First-principles data

compound & symmetry & system & theory & remark & net magnetic moment μ [Bohr magnetons per atom] & lab value \\
\hline
TiSrLiH6 & F-43m & - & RPBE & - & 0.11 & - \\
SnFe3Si & R3m & +2% biaxial strain in the (0001) plane, other dimensions held & DFT (PBE) & - & 1.14 & - \\
VMnBa2O6 & Pmm2 & - & DFT (PBE) & - & 0.36 & - \\
VZrH4 & C2/m & on the lattice of ZrTiH4 & DFT (PBEsol) & - & 0.16 & - \\
NiAs-type CrTe & P63/mmc & - & DFT (PBEsol) & not the ground state & 0.00 & saturation moment per atom 1.2 μB (extrapolated to 0 K) \\
Co8RhIr & P3m1 & - & DFT (PBE) & - & 1.41 & - \\
L12 Pt3Mn & Pm-3m & - & MS2 & - & 1.08 & saturation moment per atom 1.01 μB \\
Ni2EuAs2 & I4/mmm & - & DFT (PBE) & - & 1.36 & - \\
HoB2 & P6/mmm & -1% biaxial strain in the (0001) plane & PBE+U & - & 1.36 & unstrained HoB2 (P6/mmm): saturation moment per atom 3.003 μB (single crystal, 2 K, SQUID magnetization at 5 T along the easy axis) \\
ordered Na0.5Li0.5MnS2 & Pmm2 & - & vdW-DF2 & not the ground state & 0.99 & - \\
FeBr3 & R-3 & +2.4% biaxial strain in the (0001) plane, other dimensions held & rVV10 & - & 0.00 & - \\
CoRb2Si2O6 & C2221 & - & PBE+U & - & 0.27 & - \\
Ni9Pt2Co & Cmmm & - & DFT (PBE) & - & 0.72 & - \\
CsMn2B2 & I4/mmm & - & BLYP & - & 0.70 & - \\
VTi2HfO8 & P-4m2 & +3.6% biaxial strain in the (001) plane & vdW-DF2 & - & 0.08 & - \\
CuCo & P-6m2 & - & DFT (r2SCAN) & - & 0.89 & - \\
CrBiS2Br2 & Pmm2 & +3.6% uniaxial strain along [010] & rev-vdW-DF2 & - & 0.50 & - \\
SnMnNP & P3m1 & -0.5% uniaxial strain along [1-100] & DFT (PBEsol) & - & 0.47 & - \\
Re2CoGa & Fm-3m & on the lattice of Fe2CoGa & DFT (r2SCAN) & - & 0.32 & - \\
FeMnPtNi & Pmmm & - & DFT (PBEsol) & not the ground state & 1.38 & - \\
Fe3ReGe8 & C222 & - & DFT-LDA & - & 0.28 & - \\
CdI2-type FeBr2 & P-3m1 & - & r²SCAN+rVV10 & - & 1.33 & saturation moment per atom 1.416 μB (in a saturating field, 4.2 K, magnetization above the metamagnetic transition at 3.15 T) \\
Fe3CoB4 & Imm2 & +0.5% uniaxial strain along [100] & revPBE & - & 0.56 & - \\
RuPbO3 & Imma & - & DFT (r2SCAN) & - & 0.39 & - \\